Relaxed structures from a DFT study of Si on Se's site in MoSe2 (P63/mmc)

They can include metastable forms and reference structures, such as a clean host or a free molecule. Learned potentials proposed many of the starting structures, and made any amorphous part.

A periodic cell (Mo18Se35Si, charge -2), relaxed in r2SCAN+rVV10 with forces of up to 0.16 eV/Å left:
54
Lattice="9.916 0 0 4.958 8.5875 0 0 0 13.0926" pbc="T T T"
Se 1.65 0.957 1.631
Se 4.962 0.953 1.63
Se 8.271 0.957 1.632
Se 3.305 3.813 1.629
Se 6.618 3.81 1.627
Se 9.92 3.811 1.629
Se 4.96 6.684 1.628
Se 8.262 6.675 1.632
Se 11.574 6.677 1.629
Mo 3.302 1.899 3.291
Mo 6.611 1.899 3.291
Mo 9.915 1.905 3.299
Mo 4.959 4.768 3.278
Mo 8.265 4.758 3.29
Mo 11.564 4.763 3.291
Mo 6.606 7.634 3.29
Mo 9.916 7.626 3.288
Mo 13.219 7.631 3.289
Se 3.315 3.817 4.945
Se 6.609 3.815 4.946
Se 4.959 6.674 4.947
Se 8.269 6.678 4.947
Se 4.962 0.946 4.952
Se 1.646 0.96 4.973
Se 8.275 0.958 4.976
Se 9.92 3.802 4.969
Se 11.57 6.679 4.95
Se 3.275 1.905 8.139
Se 6.641 1.907 8.134
Si 9.912 1.902 8.098
Se 8.273 4.744 8.149
Se 11.554 4.741 8.142
Se 4.955 4.766 8.136
Se 6.593 7.65 8.148
Se 9.915 7.629 8.15
Se 13.236 7.651 8.138
Mo 1.641 0.963 9.808
Mo 4.967 0.963 9.796
Mo 8.288 0.966 9.805
Mo 3.317 3.821 9.792
Mo 6.605 3.819 9.793
Mo 9.92 3.803 9.81
Mo 4.96 6.669 9.795
Mo 8.263 6.679 9.8
Mo 11.58 6.678 9.798
Se 3.311 1.91 11.449
Se 9.918 7.63 11.444
Se 6.609 1.913 11.453
Se 9.916 1.906 11.461
Se 4.954 4.763 11.456
Se 8.249 4.762 11.451
Se 11.579 4.766 11.452
Se 6.599 7.621 11.452
Se 13.227 7.623 11.454

A periodic cell (Mo18Se35Si), relaxed in r2SCAN+rVV10 with forces of up to 0.20 eV/Å left:
54
Lattice="9.916 0 0 4.958 8.5875 0 0 0 13.0926" pbc="T T T"
Se 9.912 3.826 1.65
Se 1.654 0.955 1.651
Se 4.954 0.959 1.656
Se 8.256 0.956 1.65
Se 3.301 3.82 1.661
Se 6.604 3.821 1.66
Se 4.954 6.681 1.66
Se 8.258 6.684 1.658
Se 11.565 6.683 1.657
Mo 3.295 1.905 3.319
Mo 6.605 1.905 3.317
Mo 9.908 1.909 3.298
Mo 4.947 4.768 3.323
Mo 8.256 4.767 3.317
Mo 11.557 4.769 3.318
Mo 6.6 7.634 3.318
Mo 9.907 7.633 3.315
Mo 13.212 7.635 3.317
Se 1.633 0.966 4.973
Se 4.956 0.959 4.97
Se 8.275 0.967 4.972
Se 3.297 3.817 4.974
Se 6.611 3.816 4.972
Se 9.912 3.807 4.973
Se 4.954 6.686 4.972
Se 8.26 6.682 4.969
Se 11.566 6.683 4.97
Se 3.318 1.905 8.102
Se 6.606 1.904 8.1
Se 4.967 4.769 8.115
Se 8.252 4.778 8.098
Se 11.581 4.773 8.1
Se 6.619 7.611 8.097
Se 9.915 7.626 8.133
Se 13.222 7.62 8.099
Si 9.927 1.909 8.432
Mo 1.744 0.9 9.774
Mo 8.202 0.912 9.771
Mo 4.97 0.977 9.773
Mo 3.314 3.815 9.76
Mo 6.626 3.812 9.762
Mo 9.922 3.917 9.772
Mo 4.967 6.687 9.761
Mo 8.251 6.667 9.777
Mo 11.6 6.67 9.773
Se 9.926 1.907 11.344
Se 3.331 1.919 11.442
Se 6.6 1.917 11.445
Se 4.963 4.766 11.415
Se 8.243 4.776 11.448
Se 11.598 4.776 11.442
Se 6.611 7.599 11.448
Se 9.918 7.625 11.414
Se 13.23 7.606 11.444

A periodic cell (Mo18Se35Si, atomic moments summing to 1.5 μB), relaxed in r2SCAN+rVV10 with forces of up to 0.22 eV/Å left:
54
Lattice="9.916 0 0 4.958 8.5875 0 0 0 13.0926" pbc="T T T"
Se 1.65 0.958 1.644
Se 4.955 0.959 1.647
Se 8.259 0.958 1.645
Se 3.303 3.821 1.647
Se 6.607 3.82 1.647
Se 9.913 3.822 1.644
Se 4.955 6.685 1.647
Se 8.258 6.683 1.647
Se 11.566 6.684 1.647
Mo 3.296 1.907 3.305
Mo 6.603 1.907 3.307
Mo 9.909 1.908 3.299
Mo 4.95 4.771 3.305
Mo 8.256 4.768 3.305
Mo 11.559 4.769 3.304
Mo 6.601 7.635 3.306
Mo 9.907 7.633 3.304
Mo 13.214 7.635 3.307
Se 1.642 0.964 4.965
Se 4.954 0.957 4.96
Se 8.27 0.964 4.966
Se 3.303 3.821 4.959
Se 6.608 3.821 4.961
Se 9.914 3.812 4.964
Se 4.955 6.683 4.962
Se 8.261 6.683 4.96
Se 11.565 6.683 4.96
Se 3.299 1.913 8.117
Se 6.616 1.898 8.111
Se 8.285 4.746 8.137
Se 11.576 4.748 8.12
Se 4.96 4.763 8.143
Se 9.916 7.624 8.139
Se 13.221 7.635 8.112
Se 6.607 7.655 8.134
Si 9.878 1.867 8.183
Mo 8.255 0.948 9.786
Mo 1.691 0.985 9.8
Mo 4.965 0.965 9.786
Mo 3.298 3.802 9.791
Mo 6.627 3.793 9.779
Mo 9.963 3.831 9.805
Mo 4.954 6.697 9.776
Mo 8.264 6.674 9.787
Mo 11.586 6.669 9.785
Se 9.919 1.904 11.431
Se 4.969 4.772 11.423
Se 8.267 4.765 11.447
Se 6.613 7.63 11.444
Se 9.918 7.624 11.433
Se 3.326 1.909 11.468
Se 6.606 1.908 11.456
Se 11.589 4.777 11.47
Se 13.226 7.618 11.453

A periodic cell (Mo18Se35Si, charge -1, atomic moments summing to 0.6 μB), relaxed in r2SCAN+rVV10 with forces of up to 0.17 eV/Å left:
54
Lattice="9.916 0 0 4.958 8.5875 0 0 0 13.0926" pbc="T T T"
Se 1.657 0.952 1.637
Se 4.961 0.954 1.64
Se 8.266 0.953 1.637
Se 3.307 3.814 1.641
Se 6.614 3.814 1.641
Se 9.919 3.817 1.637
Se 4.96 6.678 1.641
Se 8.265 6.677 1.641
Se 11.572 6.678 1.64
Mo 3.302 1.9 3.301
Mo 6.611 1.9 3.3
Mo 9.915 1.903 3.294
Mo 4.956 4.764 3.299
Mo 8.263 4.762 3.3
Mo 11.565 4.764 3.301
Mo 6.607 7.63 3.3
Mo 9.915 7.627 3.299
Mo 13.219 7.63 3.3
Se 1.646 0.958 4.965
Se 4.962 0.951 4.958
Se 8.277 0.958 4.966
Se 3.308 3.814 4.957
Se 6.614 3.813 4.957
Se 9.919 3.804 4.965
Se 4.96 6.678 4.957
Se 8.267 6.678 4.956
Se 11.572 6.678 4.958
Se 3.292 1.904 8.124
Se 6.622 1.906 8.122
Se 4.957 4.767 8.122
Se 8.262 4.758 8.128
Se 11.562 4.757 8.125
Se 6.602 7.633 8.126
Se 9.913 7.628 8.139
Se 13.228 7.639 8.123
Si 9.916 1.905 8.241
Mo 1.676 0.94 9.794
Mo 8.255 0.948 9.793
Mo 4.966 0.966 9.786
Mo 3.316 3.82 9.777
Mo 6.607 3.819 9.779
Mo 9.918 3.843 9.795
Mo 4.961 6.672 9.779
Mo 8.258 6.675 9.789
Mo 11.584 6.677 9.786
Se 3.317 1.915 11.444
Se 6.601 1.916 11.448
Se 9.919 1.906 11.423
Se 4.954 4.764 11.44
Se 8.243 4.768 11.447
Se 11.585 4.77 11.445
Se 6.601 7.611 11.447
Se 9.915 7.628 11.432
Se 13.228 7.615 11.447

A periodic cell (Mo18Se35Si, charge +2), relaxed in r2SCAN+rVV10 with forces of up to 0.17 eV/Å left:
54
Lattice="9.916 0 0 4.958 8.5875 0 0 0 13.0926" pbc="T T T"
Se 1.655 0.956 1.661
Se 4.951 0.96 1.668
Se 8.255 0.957 1.658
Se 3.3 3.818 1.67
Se 6.603 3.816 1.669
Se 9.909 3.825 1.661
Se 4.952 6.681 1.668
Se 8.258 6.683 1.67
Se 11.564 6.682 1.667
Mo 3.292 1.906 3.333
Mo 6.604 1.901 3.328
Mo 9.911 1.908 3.309
Mo 4.949 4.768 3.33
Mo 8.254 4.766 3.326
Mo 11.554 4.766 3.328
Mo 6.596 7.633 3.328
Mo 9.91 7.634 3.325
Mo 13.21 7.639 3.326
Se 1.628 0.967 4.977
Se 4.957 0.957 4.974
Se 8.278 0.968 4.977
Se 3.299 3.821 4.972
Se 6.609 3.816 4.972
Se 9.911 3.796 4.977
Se 4.952 6.686 4.97
Se 8.259 6.682 4.968
Se 11.566 6.684 4.971
Se 3.288 1.878 8.118
Se 6.653 1.919 8.137
Si 9.969 1.938 8.138
Se 4.971 4.77 8.126
Se 8.245 4.779 8.079
Se 11.552 4.76 8.117
Se 6.618 7.598 8.068
Se 9.92 7.627 8.117
Se 13.259 7.644 8.136
Mo 1.6 0.874 9.749
Mo 4.971 0.961 9.765
Mo 8.342 0.982 9.789
Mo 3.307 3.81 9.755
Mo 6.652 3.838 9.772
Mo 9.843 3.819 9.758
Mo 5.015 6.706 9.775
Mo 8.265 6.673 9.773
Mo 11.584 6.678 9.765
Se 3.284 1.897 11.401
Se 6.623 1.907 11.427
Se 4.961 4.772 11.42
Se 11.565 4.757 11.412
Se 9.924 7.633 11.424
Se 13.227 7.63 11.428
Se 9.934 1.914 11.451
Se 8.251 4.777 11.472
Se 6.618 7.615 11.475

A periodic cell (Mo18Se35Si), relaxed in r2SCAN+rVV10 with forces of up to 0.24 eV/Å left:
54
Lattice="9.916 0 0 4.958 8.5875 0 0 0 13.0926" pbc="T T T"
Se 1.658 0.952 1.627
Se 4.959 0.955 1.632
Se 8.262 0.953 1.626
Se 3.307 3.818 1.636
Se 6.609 3.819 1.635
Se 9.917 3.821 1.627
Se 4.959 6.677 1.635
Se 8.265 6.68 1.633
Se 11.569 6.68 1.632
Mo 3.301 1.903 3.292
Mo 6.609 1.902 3.29
Mo 9.913 1.905 3.276
Mo 4.953 4.765 3.298
Mo 8.261 4.764 3.291
Mo 11.563 4.766 3.292
Mo 6.606 7.63 3.292
Mo 9.913 7.63 3.29
Mo 13.217 7.631 3.291
Se 1.644 0.961 4.946
Se 4.961 0.955 4.946
Se 8.277 0.961 4.945
Se 3.303 3.814 4.95
Se 6.615 3.813 4.949
Se 9.918 3.807 4.947
Se 4.959 6.682 4.948
Se 8.266 6.679 4.945
Se 11.57 6.68 4.946
Se 3.316 1.906 8.108
Se 6.599 1.901 8.108
Se 8.246 4.783 8.104
Se 11.577 4.78 8.108
Se 6.615 7.614 8.102
Se 13.211 7.626 8.106
Se 4.964 4.774 8.156
Se 9.906 7.625 8.168
Si 9.924 1.915 8.587
Mo 1.797 0.869 9.803
Mo 8.14 0.883 9.802
Mo 4.963 0.997 9.794
Mo 3.29 3.807 9.782
Mo 6.644 3.799 9.785
Mo 9.916 3.988 9.802
Mo 4.96 6.721 9.784
Mo 8.22 6.655 9.797
Mo 11.611 6.662 9.794
Se 9.922 1.912 11.3
Se 4.961 4.771 11.416
Se 9.909 7.625 11.419
Se 3.335 1.923 11.479
Se 6.583 1.915 11.483
Se 8.229 4.788 11.486
Se 11.6 4.787 11.48
Se 6.611 7.593 11.486
Se 13.216 7.603 11.482

A periodic cell (Mo38Se75Si, charge -2), relaxed in r2SCAN+rVV10:
114
Lattice="-11.5687 -8.5875 0 -13.2214 5.725 0 -6.6107 0 -13.0926" pbc="T T T"
Se -24.791 -4.771 -11.455
Se -21.482 -4.774 -11.45
Se -18.181 -4.777 -11.45
Se -14.877 -4.772 -11.451
Se -26.447 -1.907 -11.452
Se -23.139 -1.91 -11.455
Se -19.832 -1.914 -11.452
Se -16.528 -1.912 -11.453
Se -13.222 -1.907 -11.455
Se -9.913 -1.906 -11.452
Se -24.79 0.954 -11.456
Se -21.485 0.953 -11.455
Se -18.179 0.953 -11.455
Se -14.874 0.954 -11.455
Se -11.565 0.956 -11.452
Se -19.833 3.82 -11.451
Se -16.53 3.819 -11.453
Se -16.532 -7.632 -11.45
Se -8.26 0.956 -11.45
Mo -18.179 -6.68 -9.779
Mo -14.879 -6.679 -9.789
Mo -26.444 -3.816 -9.792
Mo -23.138 -3.816 -9.794
Mo -19.828 -3.821 -9.788
Mo -16.531 -3.819 -9.789
Mo -13.221 -3.816 -9.795
Mo -24.791 -0.953 -9.794
Mo -21.485 -0.955 -9.793
Mo -18.179 -0.955 -9.792
Mo -14.875 -0.955 -9.793
Mo -11.568 -0.953 -9.792
Mo -8.262 -0.948 -9.788
Mo -23.137 1.909 -9.793
Mo -19.831 1.907 -9.795
Mo -16.528 1.909 -9.793
Mo -13.221 1.909 -9.793
Mo -9.911 1.907 -9.787
Mo -18.181 4.775 -9.789
Se -16.534 -7.629 -8.108
Se -21.486 -4.77 -8.127
Se -18.179 -4.78 -8.107
Se -14.874 -4.769 -8.128
Se -11.569 -4.77 -8.132
Se -26.445 -1.909 -8.13
Se -23.138 -1.909 -8.132
Se -19.831 -1.91 -8.129
Se -16.529 -1.91 -8.129
Se -13.222 -1.909 -8.133
Se -9.916 -1.907 -8.129
Se -21.484 0.953 -8.133
Se -18.18 0.953 -8.132
Se -14.874 0.954 -8.133
Se -11.568 0.954 -8.129
Se -8.254 0.959 -8.106
Se -19.832 3.815 -8.128
Se -16.527 3.818 -8.13
Se -13.222 3.817 -8.132
Si -18.186 -6.68 -4.976
Se -14.911 -6.674 -4.944
Se -11.579 -6.671 -4.949
Se -23.145 -3.814 -4.945
Se -19.819 -3.85 -4.944
Se -16.543 -3.847 -4.942
Se -13.216 -3.811 -4.947
Se -9.905 -3.811 -4.949
Se -21.486 -0.968 -4.948
Se -18.179 -0.975 -4.942
Se -14.87 -0.96 -4.948
Se -11.552 -0.943 -4.942
Se -8.243 -0.926 -4.943
Se -4.979 -0.927 -4.944
Se -19.831 1.902 -4.946
Se -16.534 1.908 -4.947
Se -13.219 1.916 -4.946
Se -9.884 1.912 -4.942
Se -14.893 4.782 -4.943
Mo -13.227 -7.624 -3.286
Mo -21.497 -4.765 -3.287
Mo -18.18 -4.792 -3.268
Mo -14.863 -4.762 -3.289
Mo -11.561 -4.764 -3.29
Mo -8.262 -4.782 -3.289
Mo -23.148 -1.905 -3.289
Mo -19.838 -1.918 -3.285
Mo -16.518 -1.913 -3.285
Mo -13.21 -1.902 -3.288
Mo -9.908 -1.909 -3.285
Mo -6.611 -1.921 -3.288
Mo -18.181 0.94 -3.289
Mo -14.875 0.954 -3.291
Mo -11.57 0.964 -3.284
Mo -8.246 0.964 -3.27
Mo -4.979 0.965 -3.272
Mo -16.536 3.812 -3.286
Mo -13.234 3.825 -3.289
Se -14.876 -6.664 -1.625
Se -11.574 -6.671 -1.63
Se -23.15 -3.811 -1.628
Se -19.845 -3.823 -1.622
Se -16.514 -3.82 -1.624
Se -13.212 -3.809 -1.629
Se -9.907 -3.816 -1.629
Se -6.61 -3.828 -1.629
Se -21.489 -0.962 -1.63
Se -18.178 -0.968 -1.631
Se -14.866 -0.953 -1.63
Se -8.253 -0.962 -1.622
Se -4.969 -0.962 -1.624
Se -11.556 -0.945 -1.63
Se -16.531 1.903 -1.632
Se -13.225 1.916 -1.631
Se -9.919 1.921 -1.623
Se -6.611 1.908 -1.607
Se -14.888 4.78 -1.631

A periodic cell (Mo38Se75Si, charge -1, atomic moments summing to 0.6 μB), relaxed in r2SCAN+rVV10:
114
Lattice="-11.5687 -8.5875 0 -13.2214 5.725 0 -6.6107 0 -13.0926" pbc="T T T"
Se -16.527 -7.634 -11.485
Se -24.791 -4.771 -11.491
Se -21.483 -4.772 -11.485
Se -18.18 -4.771 -11.485
Se -14.876 -4.772 -11.485
Se -26.445 -1.907 -11.488
Se -23.138 -1.909 -11.49
Se -19.832 -1.911 -11.487
Se -16.528 -1.911 -11.487
Se -13.221 -1.909 -11.489
Se -9.914 -1.907 -11.488
Se -24.791 0.954 -11.489
Se -21.485 0.954 -11.489
Se -18.18 0.953 -11.489
Se -14.874 0.954 -11.491
Se -11.567 0.955 -11.489
Se -8.263 0.954 -11.486
Se -19.833 3.818 -11.485
Se -16.53 3.818 -11.487
Mo -18.18 -6.679 -9.825
Mo -14.876 -6.679 -9.823
Mo -26.443 -3.816 -9.829
Mo -23.138 -3.817 -9.829
Mo -19.831 -3.818 -9.823
Mo -16.528 -3.818 -9.823
Mo -13.221 -3.816 -9.828
Mo -24.791 -0.954 -9.829
Mo -21.485 -0.955 -9.829
Mo -18.18 -0.954 -9.828
Mo -14.874 -0.954 -9.829
Mo -11.569 -0.953 -9.829
Mo -8.263 -0.952 -9.823
Mo -23.137 1.909 -9.829
Mo -19.832 1.908 -9.828
Mo -16.527 1.908 -9.829
Mo -13.221 1.909 -9.83
Mo -9.914 1.908 -9.824
Mo -18.181 4.772 -9.823
Se -16.532 -7.63 -8.158
Se -21.486 -4.771 -8.166
Se -18.179 -4.777 -8.158
Se -14.873 -4.77 -8.165
Se -11.568 -4.771 -8.169
Se -26.442 -1.909 -8.168
Se -23.138 -1.909 -8.169
Se -19.832 -1.908 -8.167
Se -16.527 -1.907 -8.168
Se -13.221 -1.907 -8.169
Se -9.917 -1.908 -8.168
Se -21.485 0.953 -8.169
Se -18.179 0.954 -8.169
Se -14.874 0.954 -8.17
Se -11.57 0.954 -8.169
Se -8.258 0.958 -8.158
Se -19.832 3.816 -8.165
Se -16.526 3.816 -8.168
Se -13.222 3.816 -8.169
Se -14.892 -6.674 -4.968
Se -11.575 -6.675 -4.971
Se -23.147 -3.813 -4.969
Se -19.828 -3.834 -4.968
Se -16.531 -3.833 -4.968
Se -13.216 -3.811 -4.969
Se -9.912 -3.813 -4.971
Se -21.487 -0.961 -4.971
Se -18.179 -0.967 -4.965
Se -14.872 -0.957 -4.97
Se -11.559 -0.947 -4.964
Se -8.251 -0.941 -4.967
Se -4.971 -0.944 -4.968
Se -19.832 1.9 -4.969
Se -16.531 1.907 -4.97
Se -13.222 1.912 -4.97
Se -9.901 1.914 -4.967
Se -14.887 4.777 -4.965
Si -18.181 -6.68 -4.827
Mo -13.225 -7.625 -3.308
Mo -21.497 -4.764 -3.31
Mo -14.864 -4.764 -3.311
Mo -11.565 -4.768 -3.313
Mo -8.265 -4.777 -3.313
Mo -18.18 -4.746 -3.289
Mo -23.144 -1.906 -3.313
Mo -19.84 -1.914 -3.308
Mo -16.519 -1.913 -3.307
Mo -13.215 -1.903 -3.311
Mo -9.908 -1.911 -3.307
Mo -6.611 -1.921 -3.31
Mo -18.179 0.946 -3.312
Mo -8.286 0.941 -3.288
Mo -4.938 0.941 -3.289
Mo -14.875 0.954 -3.313
Mo -11.57 0.964 -3.307
Mo -16.536 3.812 -3.308
Mo -13.23 3.821 -3.311
Se -11.57 -6.674 -1.652
Se -23.149 -3.811 -1.652
Se -13.213 -3.81 -1.652
Se -9.913 -3.819 -1.652
Se -6.611 -3.827 -1.652
Se -21.489 -0.956 -1.653
Se -18.179 -0.964 -1.654
Se -14.868 -0.952 -1.653
Se -11.561 -0.947 -1.653
Se -16.529 1.903 -1.653
Se -13.228 1.913 -1.652
Se -6.612 1.908 -1.658
Se -14.884 4.776 -1.654
Se -14.86 -6.661 -1.638
Se -19.857 -3.811 -1.638
Se -16.504 -3.81 -1.638
Se -8.257 -0.978 -1.637
Se -4.966 -0.978 -1.638
Se -9.935 1.927 -1.637

A periodic cell (Mo38Se75Si), relaxed in r2SCAN+rVV10:
114
Lattice="-11.5687 -8.5875 0 -13.2214 5.725 0 -6.6107 0 -13.0926" pbc="T T T"
Se -16.527 -7.632 -11.499
Se -24.791 -4.769 -11.511
Se -21.483 -4.77 -11.501
Se -18.181 -4.767 -11.5
Se -14.879 -4.77 -11.5
Se -26.448 -1.904 -11.505
Se -23.139 -1.907 -11.508
Se -19.833 -1.91 -11.504
Se -16.531 -1.911 -11.504
Se -13.223 -1.908 -11.509
Se -9.913 -1.905 -11.506
Se -24.793 0.956 -11.508
Se -21.485 0.957 -11.507
Se -18.184 0.955 -11.507
Se -14.875 0.957 -11.513
Se -11.568 0.959 -11.51
Se -8.265 0.954 -11.502
Se -19.834 3.822 -11.5
Se -16.533 3.822 -11.504
Mo -14.876 -0.952 -9.851
Mo -11.571 -0.952 -9.851
Mo -13.224 1.91 -9.851
Mo -18.182 -6.678 -9.846
Mo -14.878 -6.678 -9.837
Mo -26.444 -3.816 -9.848
Mo -23.14 -3.816 -9.847
Mo -19.833 -3.816 -9.838
Mo -16.531 -3.816 -9.837
Mo -13.224 -3.815 -9.846
Mo -24.792 -0.953 -9.848
Mo -21.487 -0.953 -9.847
Mo -18.183 -0.953 -9.845
Mo -8.265 -0.951 -9.839
Mo -23.14 1.91 -9.848
Mo -19.835 1.911 -9.844
Mo -16.529 1.909 -9.85
Mo -9.917 1.909 -9.841
Mo -18.183 4.774 -9.836
Se -16.537 -7.626 -8.176
Se -21.489 -4.769 -8.184
Se -18.181 -4.779 -8.177
Se -14.873 -4.767 -8.183
Se -11.57 -4.769 -8.189
Se -26.44 -1.909 -8.187
Se -23.139 -1.907 -8.19
Se -19.835 -1.903 -8.186
Se -16.526 -1.902 -8.188
Se -13.223 -1.904 -8.19
Se -9.922 -1.907 -8.188
Se -21.488 0.956 -8.188
Se -18.179 0.957 -8.188
Se -14.875 0.956 -8.192
Se -11.574 0.955 -8.19
Se -8.259 0.961 -8.178
Se -19.835 3.817 -8.181
Se -16.524 3.816 -8.188
Se -13.224 3.817 -8.19
Se -14.845 -6.678 -4.987
Se -11.554 -6.681 -4.979
Se -23.139 -3.815 -4.975
Se -19.837 -3.807 -4.987
Se -16.502 -3.807 -4.988
Se -13.203 -3.815 -4.974
Se -9.909 -3.827 -4.98
Se -21.481 -0.954 -4.98
Se -18.168 -0.964 -4.97
Se -14.855 -0.953 -4.977
Se -11.556 -0.956 -4.969
Se -8.26 -0.979 -4.987
Se -4.944 -0.982 -4.986
Se -19.823 1.892 -4.973
Se -16.517 1.893 -4.978
Se -13.222 1.91 -4.977
Se -9.93 1.911 -4.986
Se -14.87 4.768 -4.97
Si -18.17 -6.688 -4.6
Mo -13.201 -7.624 -3.314
Mo -21.483 -4.77 -3.323
Mo -14.858 -4.771 -3.322
Mo -11.554 -4.777 -3.315
Mo -8.26 -4.778 -3.316
Mo -18.169 -4.666 -3.312
Mo -23.128 -1.906 -3.316
Mo -19.839 -1.909 -3.315
Mo -16.497 -1.909 -3.314
Mo -13.208 -1.907 -3.314
Mo -9.902 -1.93 -3.313
Mo -6.602 -1.92 -3.321
Mo -18.166 0.943 -3.315
Mo -8.35 0.894 -3.309
Mo -4.854 0.893 -3.31
Mo -14.864 0.95 -3.314
Mo -11.574 0.965 -3.314
Mo -16.523 3.794 -3.314
Mo -13.219 3.814 -3.316
Se -11.553 -6.682 -1.651
Se -23.132 -3.818 -1.66
Se -13.209 -3.819 -1.659
Se -9.909 -3.829 -1.651
Se -6.602 -3.827 -1.66
Se -21.481 -0.953 -1.652
Se -18.17 -0.967 -1.66
Se -14.856 -0.953 -1.652
Se -11.555 -0.954 -1.659
Se -16.518 1.893 -1.651
Se -13.222 1.911 -1.652
Se -6.602 1.903 -1.747
Se -14.871 4.769 -1.659
Se -14.834 -6.668 -1.64
Se -19.853 -3.802 -1.641
Se -16.488 -3.801 -1.641
Se -8.258 -0.996 -1.639
Se -4.947 -0.996 -1.639
Se -9.941 1.921 -1.641

A periodic cell (Mo18Se35Si, charge -1, net moment 1 μB), relaxed in HSE06 with forces of up to 0.12 eV/Å left:
54
Lattice="9.916 0 0 4.958 8.5875 0 0 0 13.0926" pbc="T T T"
Se 1.656 0.951 1.659
Se 4.96 0.953 1.661
Se 8.264 0.952 1.659
Se 3.306 3.813 1.663
Se 6.613 3.813 1.662
Se 9.918 3.816 1.658
Se 4.959 6.677 1.662
Se 8.264 6.676 1.662
Se 11.571 6.676 1.661
Mo 3.302 1.9 3.301
Mo 6.611 1.9 3.3
Mo 9.915 1.903 3.294
Mo 4.956 4.764 3.299
Mo 8.263 4.762 3.3
Mo 11.565 4.764 3.301
Mo 6.607 7.63 3.3
Mo 9.915 7.628 3.299
Mo 13.219 7.63 3.3
Se 1.645 0.957 4.943
Se 4.96 0.95 4.936
Se 8.276 0.957 4.944
Se 3.307 3.813 4.936
Se 6.613 3.812 4.936
Se 9.918 3.803 4.943
Se 4.959 6.677 4.936
Se 8.266 6.677 4.934
Se 11.57 6.677 4.936
Se 3.293 1.905 8.145
Se 6.623 1.907 8.143
Se 4.958 4.768 8.144
Se 8.263 4.759 8.149
Se 11.564 4.758 8.146
Se 6.603 7.634 8.148
Se 13.229 7.64 8.144
Se 9.915 7.629 8.161
Si 9.917 1.906 8.263
Mo 1.676 0.94 9.794
Mo 8.255 0.948 9.793
Mo 4.966 0.966 9.786
Mo 3.316 3.82 9.777
Mo 6.607 3.819 9.779
Mo 9.918 3.843 9.795
Mo 4.961 6.672 9.779
Mo 8.258 6.675 9.789
Mo 11.584 6.677 9.786
Se 3.318 1.917 11.422
Se 6.602 1.917 11.426
Se 9.92 1.907 11.402
Se 4.955 4.765 11.418
Se 8.244 4.769 11.425
Se 11.587 4.771 11.423
Se 6.602 7.612 11.425
Se 9.916 7.629 11.411
Se 13.229 7.616 11.426

A periodic cell (Mo18Se35Si, charge -2), relaxed in HSE06:
54
Lattice="9.916 0 0 4.958 8.5875 0 0 0 13.0926" pbc="T T T"
Se 6.617 3.809 1.649
Se 4.959 6.683 1.649
Se 1.649 0.956 1.652
Se 4.961 0.952 1.651
Se 8.27 0.956 1.653
Se 3.304 3.812 1.651
Se 9.919 3.81 1.651
Se 8.26 6.674 1.654
Se 11.573 6.676 1.65
Mo 3.302 1.899 3.291
Mo 6.611 1.899 3.291
Mo 9.915 1.905 3.299
Mo 4.959 4.768 3.278
Mo 8.265 4.759 3.29
Mo 11.564 4.763 3.291
Mo 6.606 7.634 3.29
Mo 9.916 7.626 3.288
Mo 13.219 7.631 3.289
Se 4.96 0.945 4.931
Se 3.314 3.816 4.923
Se 6.608 3.814 4.925
Se 9.919 3.801 4.948
Se 4.958 6.673 4.926
Se 8.268 6.677 4.926
Se 11.568 6.678 4.929
Se 1.644 0.959 4.952
Se 8.274 0.957 4.955
Si 9.913 1.903 8.12
Se 3.276 1.906 8.161
Se 6.642 1.908 8.155
Se 8.274 4.745 8.17
Se 11.555 4.742 8.163
Se 4.957 4.767 8.157
Se 9.917 7.63 8.171
Se 6.594 7.651 8.169
Se 13.237 7.652 8.159
Mo 1.641 0.963 9.808
Mo 4.967 0.963 9.796
Mo 8.288 0.966 9.805
Mo 3.317 3.82 9.792
Mo 6.605 3.819 9.793
Mo 9.92 3.802 9.81
Mo 4.96 6.668 9.795
Mo 8.263 6.679 9.8
Mo 11.58 6.678 9.798
Se 3.312 1.911 11.428
Se 6.61 1.914 11.431
Se 9.918 1.907 11.44
Se 4.956 4.764 11.435
Se 8.25 4.763 11.43
Se 11.58 4.767 11.43
Se 6.6 7.622 11.431
Se 9.919 7.631 11.422
Se 13.229 7.624 11.433

A periodic cell (Mo18Se35Si, charge +2), relaxed in HSE06 with forces of up to 0.12 eV/Å left:
54
Lattice="9.916 0 0 4.958 8.5875 0 0 0 13.0926" pbc="T T T"
Se 1.65 0.955 1.572
Se 4.955 0.955 1.577
Se 8.262 0.956 1.572
Se 3.304 3.818 1.58
Se 6.606 3.819 1.581
Se 9.913 3.818 1.575
Se 4.955 6.68 1.579
Se 8.259 6.679 1.58
Se 11.567 6.681 1.578
Mo 3.295 1.906 3.199
Mo 6.601 1.905 3.198
Mo 9.907 1.907 3.193
Mo 4.948 4.77 3.202
Mo 8.253 4.767 3.199
Mo 11.559 4.769 3.199
Mo 6.598 7.633 3.2
Mo 9.907 7.631 3.198
Mo 13.212 7.634 3.198
Se 1.641 0.962 4.839
Se 4.951 0.959 4.838
Se 8.261 0.962 4.839
Se 3.296 3.82 4.84
Se 6.604 3.819 4.841
Se 9.909 3.815 4.841
Se 4.949 6.686 4.841
Se 8.256 6.684 4.838
Se 11.563 6.684 4.838
Se 3.324 1.898 8.216
Se 6.608 1.892 8.213
Se 8.258 4.779 8.21
Se 11.587 4.783 8.214
Se 6.621 7.617 8.209
Se 13.22 7.629 8.216
Se 4.97 4.769 8.264
Se 9.914 7.619 8.266
Si 9.934 1.909 8.725
Mo 1.806 0.868 9.902
Mo 8.14 0.883 9.901
Mo 4.971 0.983 9.881
Mo 3.295 3.803 9.876
Mo 6.647 3.795 9.877
Mo 9.928 3.986 9.896
Mo 4.967 6.717 9.879
Mo 8.226 6.654 9.881
Mo 11.613 6.666 9.882
Se 9.926 1.912 11.336
Se 3.344 1.92 11.534
Se 6.581 1.916 11.539
Se 4.966 4.769 11.465
Se 8.238 4.789 11.535
Se 11.606 4.792 11.534
Se 6.621 7.589 11.54
Se 9.912 7.624 11.47
Se 13.216 7.6 11.537
